First-principles data

monoclinic CsFeSe₂ (space group C2/m, #12) by r2SCAN+rVV10 → net moment 0.00 μB per atom
hexagonal KAgCl₂ (potassium dichloroargentate) (space group P6₃mc, #186) by r2SCAN+rVV10 → volume 24.9 Å³ per atom
monoclinic Zn₂AlGe₂As₅ (space group C2, #5) by r2SCAN meta-GGA → volume 22.6 Å³ per atom
CsCoO2 (space group Cmce), transition: Néel by r2SCAN+U fit to orders, Monte Carlo → Néel temperature by the fit to orders 302 K [measured: Néel temperature 423.7 K (by muon-spin relaxation)]
monoclinic FePdF₅ (space group C2/m, #12) by r2SCAN+U → net moment 0.43 μB per atom
hexagonal TiFeH₆ (space group P6₃mc, #186) by DFT (PBE) → net moment 0.00 μB per atom
monoclinic Sr₂Co₂O₅ (space group P2₁, #4) by r2SCAN meta-GGA → volume 13.4 Å³ per atom [measured: Sr2Co2O5 (Ima2): volume 13.36 Å³/atom (diffraction)]
rhombohedral chromium(III) sulfide by r2SCAN+rVV10 → density 3.93 g/cm³, energy above competing phases -55 meV/atom, cohesive energy 4.40 eV/atom [measured: density 3.77 g/cm³ (rhombohedral); Cr2S3 (phase not stated): cohesive energy 4.05 eV per atom (heats of formation)]
Li6ZnON2 (space group R-3m) by HSE06 hybrid DFT → theoretical least direct gap 3.16 eV, density 2.63 g/cm³, energy above competing phases -5 meV/atom
LaCuGa3 (space group I4mm) by DFT (PBE) → energy of formation -0.55 eV per atom
tetragonal LuU₂SbO₄ (space group P4/mmm, #123) by r2SCAN meta-GGA → volume 16.5 Å³ per atom
CdCrO3(SO4) (space group P-1) by r2SCAN meta-GGA → shear modulus 9 GPa, Young's modulus 22 GPa